Task: estimate the r2SCAN+U result for iron(II) orthogermanate (Fd-3m, No. 227).
Answer: theoretical smallest direct band-gap energy Eg,dir 1.65 eV
In the lab, Fe2GeO4 (Fd-3m) shows an optical gap of 2.3 eV (spinel, single crystal, approximate, optical absorption edge).

Task: estimate the r2SCAN meta-GGA result for ScHf4C3N2 (R-3m).
Answer: elongation of the equilibrium morphology 1, degree of flatness of the equilibrium particle shape 1, Wulff area fraction of the main facet family 100 %, weighted surface energy of the Wulff shape 1.72 J m-2, ΔEf (5 nm particle) -1.327 eV atom⁻¹ and sphericity of the Wulff shape 0.81

Task: estimate the the study of a defect (r2SCAN, against HSE06's band edges) result for interstitial H in triclinic WO3 (P-1).
Answer: defect formation enthalpy at mid-gap EF under the growth conditions most favourable to the defect -0.93 eV

Task: estimate the r2SCAN+rVV10 result for Ir3Ni (I4/mmm, No. 139).
Answer: highest magnetic moment on any atom 0.72 Bohr magnetons, μ_0M_s 0.27 T, abs(P(EF)) 16 % and energy advantage of parallel spin alignment over the best alternative arrangement 15 meV per magnetic atom

Q: What does r2SCAN meta-GGA give for As3Na3Pd (Pnma, No. 62)?
A: The incompressibility is 30 GPa.

Task: estimate the DFT (PBEsol) result for the (010) surface of Ta3AlC (Cmcm).
Answer: work function 4.38 eV

Task: estimate the a Pourbaix diagram (r2SCAN, with tabulated energies of ions and oxides) result for ordered Mg0.2Zn0.8S (P3m1, No. 156) (pH: 7).
Answer: thermodynamic driving force for aqueous decomposition at pH 7 and a potential of 1.23 V 4.09 eV atom⁻¹, atomic fraction lost to dissolution or gas evolution at pH 7 and 1.23 V (excluding O and H) 100 % and volume ratio of oxygen-containing solid products to the parent phase at pH 7 and 1.23 V 0.0

Task: estimate the r2SCAN meta-GGA result for Zn(N3)2 (C2).
Answer: E_f 0.40 eV atom⁻¹
As measured, Zn(N3)2 (phase not stated) has a formation enthalpy of 52 kcal/mol (298.15 K).

Task: estimate the r2SCAN meta-GGA result for Ca4Rh7Sb6 (Im-3m, No. 229).
Answer: modulus of elasticity in shear 65 GPa and Young's modulus of elasticity 162 GPa

Q: What does band alignment in G0W0 (on r2SCAN's bands) give for the (100) surface of Zn2BeO3 (Cmc21) (remark: from the mean of two faces 0.3 eV apart; about 0.6 eV less on a face of like energy)?
A: The electron affinity χ at the G_0W_0 level is 3.70 eV.

Task: estimate the r2SCAN-L result for AlCaLaO4 (I4mm, No. 107) (element: Al).
Answer: Al-27 nuclear magnetic shielding σ averaged over sites 591 ppm and site-to-site spread in ²⁷Al shielding 0 ppm

Q: What does r2SCAN meta-GGA give for Os5Si4Zn (P4/mmm, No. 123)?
A: The E_f is -0.25 eV atom⁻¹.

Q: What does HSE06 hybrid DFT give for O6TlY3 (R-3, No. 148)?
A: The net magnetization is 0.00 Bohr magnetons per atom.

Task: estimate the DFT (PBEsol) result for Ni5S8 (F-43m, No. 216).
Answer: calculated density 4.56 g/cm³, signed distance to the hull of all other phases (positive above) 38 meV per atom and total density of states (TDOS) at EF 0.46 per eV per atom

Q: What does DFT (PBEsol) give for Ag32Sc31Ta (Im-3m, No. 229)?
A: The incompressibility is 94 GPa.

Task: estimate the r2SCAN meta-GGA result for Y12Ni6Tl (Im-3) (remark: the magnetic order is undecided).
Answer: highest magnetic moment on any atom 0.10 Bohr magnetons, μ_0M_s 0.05 T and abs(P(EF)) 9 %